DFT results

DFT-PBEsol gives a (11-20) film of MnSb (about 8 Å thick, with Pt for the outermost Mn) a density of states N(E) averaged over approximately EF ± 0.2 eV of 0.627 states/eV per atom, a spin polarization near EF of -17.20 % and a largest single-site spin moment (m_max) of 2.414 Bohr magnetons. DFT-PBEsol gives a (110) slab of ordered Hf0.5Ti0.5Si2 (F222) (d_slab = 4.2 Å) a density of states N(E) averaged over approximately EF ± 0.2 eV of 0.474 states/eV per atom. RPBE gives a (11-20) slab of CrFeTe2 (P-3m1) (d_slab = 6.0 Å) a density of states N(E) averaged over approximately EF ± 0.2 eV of 0.881 states/eV per atom, a spin polarization near EF of -38.53 % and a largest single-site spin moment (m_max) of 2.983 Bohr magnetons. DFT (r2SCAN) predicts that NiSi (Pmmn) has a density of states N(E) averaged over approximately EF ± 0.2 eV of 0.251 states/eV per atom and a Fermi-surface average of vF of 6.018 10⁵ m/s. DFT (r2SCAN) predicts that a (001) slab of AgAl (I4_1/amd) (d_slab = 6.3 Å) (remark: doubtful) has a density of states N(E) averaged over approximately EF ± 0.2 eV of 0.385 states/eV per atom. DFT-PBE predicts that a (100) slab of B2FeTi (Pmn2_1) (d_slab = 9.1 Å) (remark: not the ground state) has a density of states N(E) averaged over approximately EF ± 0.2 eV of 0.584 states/eV per atom, a spin polarization near EF of -6.73 % and a largest single-site spin moment (m_max) of 1.103 Bohr magnetons. DFT (r2SCAN) gives the (100) surface of NaAlSi (P4/nmm) (10.2 Å film) a density of states N(E) averaged over approximately EF ± 0.2 eV of 0.126 states/eV per atom. DFT-PBE predicts that a (010) film of CoFe (about 8 Å thick ({110} on the underlying cubic axes)) has a density of states N(E) averaged over approximately EF ± 0.2 eV of 0.928 states/eV per atom, a spin polarization near EF of -67.07 % and a largest single-site spin moment (m_max) of 2.835 Bohr magnetons. LDA (VWN) predicts that Cu (Fm-3m) has a density of states N(E) averaged over approximately EF ± 0.2 eV of 0.296 states/eV per atom and a Fermi-surface average of vF of 10.98 10⁵ m/s. vdW-DF2 predicts that TiSSe (P63mc) has a density of states N(E) averaged over approximately EF ± 0.2 eV of 0.241 states/eV per atom. DFT (r2SCAN) predicts that B2 AlFe has a density of states N(E) averaged over approximately EF ± 0.2 eV of 1.408 states/eV per atom, a Fermi-surface average of vF of 2.875 10⁵ m/s, a spin polarization near EF of -72.72 % and a largest single-site spin moment (m_max) of 2.086 Bohr magnetons. In the lab, it shows an ordered moment of 0 μB (for Fe). DFT (r2SCAN) predicts that a (010) slab of MoTa2W2 (Cm) (d_slab = 6.7 Å) (remark: doubtful) has a density of states N(E) averaged over approximately EF ± 0.2 eV of 0.834 states/eV per atom.